DFT results

LiGe2N3 in Cmc21
functional: HSE06
calculated least direct gap: 4.38 eV
calculated band gap with spin-orbit coupling: 4.37 eV
experiment: band gap = 4.16 eV

cubic Sn7O8 in F-43m
functional: HSE06
calculated least direct gap: 2.56 eV

delafossite CuGaO2 in R-3m
functional: HSEsol
calculated least direct gap: 3.92 eV
calculated band gap with spin-orbit coupling: 2.55 eV
density: 6.43 g/cm³
energy above competing phases: -29 meV/atom
experiment: band gap = 2.55 eV (powder, optical absorption), density = 6.034 g/cm³ (X-ray); CuGaO2 (Pna21): band gap = 1.47 eV (powder, diffuse reflectance absorption edge)

trigonal Li2Sr2Mg2SiTeSe2 in P-3m1
functional: r²SCAN
calculated least direct gap: 1.68 eV

tetragonal ordered Mg0.5Cd0.5Te in P-4m2
functional: r²SCAN
calculated least direct gap: 2.00 eV

rhombohedral Ba5Ru2O9I2 in R3m
functional: HSE06
calculated least direct gap: 2.83 eV

monoclinic BaBi2O4 in C2/m
functional: HSE06
calculated least direct gap: 3.74 eV

InPaO4 in I41/a
functional: HSE06
calculated least direct gap: 4.68 eV

CdSnP2 chalcopyrite
functional: HSE06
calculated least direct gap: 1.20 eV
calculated band gap with spin-orbit coupling: 1.19 eV
experiment: band gap = 1.17 eV, band gap = 1.17 eV (chalcopyrite, direct, lowest interband transition A)

tetragonal CdIn2SnP4 in I-42m
functional: HSE06
calculated least direct gap: 1.30 eV

tetragonal K4Mg3ZnP4 in P-42m
functional: HSE06
calculated least direct gap: 2.21 eV
density: 2.38 g/cm³
energy above competing phases: 9 meV/atom

orthorhombic Lu3TaO7 in C222_1
functional: r2SCANh
calculated least direct gap: 4.93 eV
calculated band gap with spin-orbit coupling: 4.71 eV
density: 9.71 g/cm³
energy above competing phases: 11 meV/atom

trigonal LiVF6 in P-31c
functional: r2SCAN+U+rVV10
calculated least direct gap: 3.74 eV

SiNCl in Pca21
functional: HSE06
calculated least direct gap: 7.08 eV

LaMgAgAs2 in P3m1
functional: HSE06
calculated least direct gap: 1.81 eV
calculated band gap with spin-orbit coupling: 1.08 eV

orthorhombic P3N3F6 in Pnma
functional: r²SCAN
calculated least direct gap: 6.73 eV